MoSiC2 (space group P3m1, No. 156) by PET-OMat-S (machine-learned potential) => shear modulus (Hill average) 62.89 GPa, Young's modulus (Hill average) 171.4 GPa, elastic constant C11 318.2 GPa, elastic constant C12 128.3 GPa, elastic constant C13 142.3 GPa, elastic constant C33 440.7 GPa
β-Co by DFT (LDA) (remark: doubtful) => elastic constant C33 487.8 GPa, elastic constant C44 250.1 GPa, highest zone-centre vibration of the computed cell 307.8 cm⁻¹, Poisson's ratio (Hill average) 0.248, longitudinal speed of sound in a polycrystal 7.559 km/s, transverse speed of sound in a polycrystal 4.374 km/s; vs experiment: C44 92 GPa (298 K), Poisson's ratio 0.337 (β (fcc), 298 K); Co (P63/mmc): transverse speed of sound 3.04 km/s; Co (fcc + hcp): longitudinal speed of sound 5.749 km/s (polycrystal, cast, mixed 33% fcc and 67% hcp)
SbVSe4, two-dimensional structure, uniaxial strain ε_yy = +1.6%, y in-plane and ⊥ shortest lattice vector by HSEsol => theoretical band gap 0.00 eV
Cu2PF (space group P-4m2, No. 115) by DFT-PBE => formation energy -0.46 eV/atom
PbHgSTe (space group P4/mmm, No. 123) by DFT-PBEsol => formation energy -0.23 eV/atom
Sr2ZrTiO6 (space group I4/m, No. 87), (110) plane strained biaxially by +3% by DFT-PBEsol => energy relative to the unstrained cell 24.49 meV/atom, mean in-plane stress, positive in tension 9.955 GPa
K2NiF4-type Sr2TiO4 by GW (G0W0@PBE) => theoretical band gap 3.86 eV; vs experiment: band gap 3.25 eV (powder, photoelectrochemical photocurrent spectrum)
MnSe (space group R-3m, No. 166) by DFT (LDA) => volume 18.1 Å³/atom; vs experiment: MnSe (P63mc): volume 24.70 Å³/atom (diffraction)
PtZnSeTe (space group P4/mmm, No. 123), -1.2% [110] uniaxial strain by DFT (r2SCAN) => density of states within about 0.2 eV of the Fermi level 0.278 states/eV per atom, mean Fermi velocity 11.15 10⁵ m/s, energy relative to the unstrained cell 1.801 meV/atom, uniaxial stress, positive in tension -2.419 GPa
HfTa2Nb2C5 (space group Imm2, No. 44), (001) plane strained biaxially by +1% by DFT-PBE => volume 11.6 Å³/atom
NbSnS4, two-dimensional structure, uniaxial strain of +1.5% in the sheet plane, transverse to the shortest primitive vector, no Poisson relaxation by RPBE => work function 5.63 eV
Fe2O3 (space group R-3c), +2% biaxial strain in the (0001) plane by DFT-PBEsol => volume 8.6 Å³/atom; vs experiment: unstrained Fe2O3 (C2/c): volume 10.07 Å³/atom (293 K, diffraction)
Zr2TiPtSi4 (space group Pm, No. 6), (100) plane strained biaxially by +2% by CHGNet 0.3.0 (machine-learned potential) => volume 16.8 Å³/atom
GeSb2SeTe3, two-dimensional structure by hybrid DFT (HSE06) => theoretical band gap 0.41 eV
Bi2AlFeO6 (space group R3, No. 146), -1.5% [0001] uniaxial strain by DFT-PBEsol (remark: not the ground state) => volume 11.6 Å³/atom
Mo3S4Se2, two-dimensional structure by DFT-PBEsol (remark: doubtful) => electron affinity 3.74 eV
Hg3S2Te (space group C2), +3.6% biaxial strain in the (100) plane by r²SCAN+D3(BJ) => theoretical band gap 0.88 eV
B-α CsSnI3 by PBEsol+D3(BJ) => volume 44.3 Å³/atom; vs experiment: CsSnI3 (Pnma): volume 43.59 Å³/atom (300 K, diffraction)
Cd2PbSnS4 (space group Cmmm, No. 65) by PET-OMAD-S (machine-learned potential) => bulk modulus 64 GPa
CrN (space group P-6m2, No. 187) by DFT-PBEsol => density of states within about 0.2 eV of the Fermi level 0.663 states/eV per atom, mean Fermi velocity 3.472 10⁵ m/s
B2 MoW by DFT-PBE => Poisson's ratio (Hill average) 0.296, longitudinal speed of sound in a polycrystal 5.637 km/s, transverse speed of sound in a polycrystal 3.037 km/s, elastic Debye temperature 400.7 K
EuSiSb2 (space group P3m1, No. 156) by MACE-MPA-0 (machine-learned potential) => shear modulus (Hill average) 4.19 GPa, Young's modulus (Hill average) 11.99 GPa, elastic constant C11 30.37 GPa, elastic constant C12 19.28 GPa, elastic constant C13 30.22 GPa, elastic constant C33 87.72 GPa
TeMoO6 (space group P4/mmm, No. 123) by DFT-PBE => density 4.768 g/cm³, mean distance to the nearest neighbour 1.905 Å, lattice constant a 3.819 Å, lattice constant c 7.633 Å, mean distance from the Te site to its 6 nearest neighbours 1.913 Å
In2TeSe (space group P63mc) by r²SCAN+D4 => volume 33.1 Å³/atom
SnCdO2 (space group Cm, No. 8) by rev-vdW-DF2 => mean distance from the Cd site to its 2 nearest neighbours 2.317 Å
PdNiGe2 (space group Pmc21, No. 26), (001) plane strained biaxially by -1.5% by PET-MAD-S 1.6 (machine-learned potential) => energy relative to the unstrained cell 2.990 meV/atom, mean in-plane stress, positive in tension -2.212 GPa
cubic LaCoO3 by DFT-PBEsol => density of states within about 0.2 eV of the Fermi level 0.907 states/eV per atom, spin polarisation near the Fermi level -80.28 %
Zr2TaNbN4 (space group Pmm2, No. 25), under biaxial strain of +2% in the (001) plane, other dimensions fixed by r²SCAN+rVV10 => density of states within about 0.2 eV of the Fermi level 0.323 states/eV per atom
Ba2BiSbO6 (space group Fm-3m) by DFT-PBE => bulk modulus 119 GPa
gamma-Si3N4 by DFT-PBE => density 3.945 g/cm³, mean distance to the nearest neighbour 1.816 Å, lattice constant a 7.788 Å, shortest distance from Si to another atom 1.787 Å; vs experiment: density 4 g/cm³ (γ), a = 7.8 Å (γ, powder, X-ray diffraction)
Mg4CdS5 (space group R3m), on the lattice of Mg4CdSe5 by DFT (r2SCAN) => theoretical smallest direct gap 2.413 eV
CaCo2P2 (space group I4/mmm) by revPBE => theoretical band gap 0.00 eV